DFT results

We ran r2SCAN on YSeCl in F-43m and found that its onset of strong absorption (10 per μm) is 3.530 eV, its reflectance at 589 nm is 18.70 %, its refractive index at 589 nm is 2.524, its extinction coefficient at 589 nm is 0.000, its refractive index at 193 nm is 1.520 and its extinction coefficient at 193 nm is 1.350.
We ran PBEsol on ZrScInAl in I4/mmm and found that its longitudinal speed of sound in a polycrystal is 5.274 km/s, its transverse speed of sound in a polycrystal is 2.978 km/s and its elastic Debye temperature is 363.1 K.
When orthorhombic HfRu2TiO8 in Cmm2 (in the HfZr2TiO8 lattice) is calculated with LAK, the density of states within about 0.4 eV of the Fermi level is 0.487 states/eV per atom.
When PdNi2Al in P4/mmm (at 5 GPa) is calculated with r2SCAN, the volume is 12 Å³ per atom.
When monoclinic SrCaBi4O8 in Cm is calculated with rVV10, the volume is 18 Å³ per atom.
When orthorhombic SrYCuSe3 in Cmcm is calculated with HSE06, the formation energy is -1.8 eV per atom.
When BaCdGa3 in I-4m2 is calculated with vdW-DF2, the density of states within about 0.2 eV of the Fermi level is 0.431 states/eV per atom.
We ran optB88-vdW on B19 WIr in Pmma and found that its volume is 15 Å³ per atom. In the lab, it shows a volume of 14.78 Å³/atom (diffraction).
When orthorhombic Co2RhNi3Mg6 in Immm is calculated with PBEsol (remark: without LO-TO splitting), the highest zone-center phonon frequency is 344 cm⁻¹.
When tetragonal Cu2ZnI4 in I-42m is calculated with r2SCAN+D3(BJ)-ATM, the mean electron effective mass is 0.27 electron masses.
When monoclinic BaLi2SiTe3Se in Cm is calculated with PBEsol, the density is 4.621 g/cm³, the mean distance to the nearest neighbour is 2.594 Å, the lattice constant a is 8.567 Å, the lattice constant b is 10.52 Å, the lattice constant c is 6.628 Å and the β of the conventional cell is 129.5 °.
We ran r2SCAN+D3(BJ) on trigonal selenium in P3_121 (remark: doubtful: it relaxed to a cell whose proportions differ from the given one's by over 8%) and found that its volume is 27 Å³ per atom. As measured, it has a volume of 27.10 Å³/atom (diffraction).